Computed values

We ran PET-OMat-S (machine-learned potential) on rock-salt ScN (Fm-3m) and found that its Voigt–Reuss–Hill shear modulus is 152.5 GPa, its Young's modulus (Voigt–Reuss–Hill average) is 363.3 GPa, its C11 is 379.3 GPa, its C12 is 104.4 GPa, its C44 is 163.5 GPa and its polycrystalline Poisson's ratio ν (Hill average) is 0.191.
Measurements on LiCoO2 (R-3m) find a shear modulus of 80 GPa (pulse-echo ultrasound) and a Young's modulus of 198 GPa (pulse-echo ultrasound). We ran revPBE on layered LiCoO2 (R-3m) and found that its Voigt–Reuss–Hill shear modulus is 84.09 GPa, its Young's modulus (Voigt–Reuss–Hill average) is 210.4 GPa, its C11 is 330.3 GPa, its C12 is 94.00 GPa and its C13 is 61.77 GPa.
When monoclinic Nb1 W4 (C2/m, #12) is calculated with PET-OMat-S (machine-learned potential), the Voigt–Reuss–Hill shear modulus is 112.4 GPa, the Young's modulus (Voigt–Reuss–Hill average) is 296.0 GPa, the polycrystalline Poisson's ratio ν (Hill average) is 0.317, the polycrystalline longitudinal sound velocity is 5.016 km/s, the polycrystalline transverse sound velocity is 2.598 km/s and the Debye temperature from elastic wave velocities is 340.0 K.
We ran SevenNet-0 (machine-learned potential) on monoclinic ordered NiPtGe0.5Si1.5 (Pm, #6) and found that its Voigt–Reuss–Hill shear modulus is 33.94 GPa, its Young's modulus (Voigt–Reuss–Hill average) is 94.80 GPa, its polycrystalline Poisson's ratio ν (Hill average) is 0.397, its polycrystalline longitudinal sound velocity is 4.508 km/s, its polycrystalline transverse sound velocity is 1.864 km/s and its Debye temperature from elastic wave velocities is 259.8 K.